First-principles data

SnGe (C2/m), +0.8% biaxial strain in the (001) plane by vdW-DF2 => theoretical bandgap energy 0.00 eV
TaMo2O8 (C2/m, No. 12) by PBEsol => a-axis length 9.351 Å, b-axis length 5.894 Å, unit-cell parameter c 6.586 Å, D_calc 4.663 g/cm3, mean nearest-neighbor separation 1.811 Å, angle β between the conventional lattice vectors a and c 100.7 degrees
Pb2SnSe3 (P-3m1) by r2SCAN => D_calc 7.410 g/cm3, mean nearest-neighbor separation 3.053 Å, a-axis length 4.331 Å, unit-cell parameter c 10.62 Å, average Se-site bond length (6 nearest neighbors) 3.064 Å
Mg4Ta2Pd3Ir3 (P4/mmm, No. 123) by vdW-DF-C09 => ΔEf -0.50 eV/atom
In3P2As (I-4m2, No. 119) by HSE06 => D_calc 5.014 g/cm3, mean nearest-neighbor separation 2.575 Å
BSe (P-3m1) by revM11 => theoretical bandgap energy 7.40 eV
rock salt AlN, uniaxial strain ∥ [001]: -1.5% by PBEsol => average volume per atom 8.2 A^3/atom [experiment: unstrained AlN (P63mc): volume = 10.43 Å³/atom (diffraction)]
Sc4RhCu2Pb (R-3m, No. 166) by r2SCAN => ΔEf -0.52 eV/atom
CrSn3 (I4/mmm, No. 139) by PET-OMat-S (machine-learned potential) => bulk modulus K 54 GPa
CrTe (I-4m2, No. 119) by PBEsol+DMFT (remark: not the ground state) => theoretical bandgap energy 0.00 eV [experiment: CrTe (B8_1 (NiAs type), P63/mmc): band gap = 0 eV (metallic, no gap)]
NpOSe (P4/nmm), +2.4% uniaxial strain along [100], other dimensions held by TASK => magnetic moment 1.00 μB per atom
Au2AsSe (R-3m, No. 166) by PET-MAD-S 1.6 (machine-learned potential) (remark: without LO-TO splitting) => highest-frequency Γ mode without LO–TO splitting 159 cm-1
Nb6NiPt (Pm-3, No. 200) by PBEsol (remark: without LO-TO splitting) => highest-frequency Γ mode without LO–TO splitting 270 cm-1
Cd2SeO (P-4m2, No. 115) by HISS => bulk modulus K 76 GPa
CoGaGe (P4/nmm, No. 129), +2.4% equibiaxial strain in (001), other strain components zero by PBEsol+DMFT => largest long-lived d-shell local moment in the paramagnetic state 0.327 μ_B, largest instantaneous d-shell magnetic moment 1.392 μ_B, quasiparticle mass enhancement factor m*/mb 1.565
PdCu4 (P42/m, No. 84), biaxially strained by +1.2% in the (001) plane by PBEsol => density of states N(E) averaged over approximately EF ± 0.4 eV 0.316 states/eV per atom, E_strain 1.292 meV per atom, average in-plane stress (σxx + σyy)/2 (tensile > 0) 1.595 GPa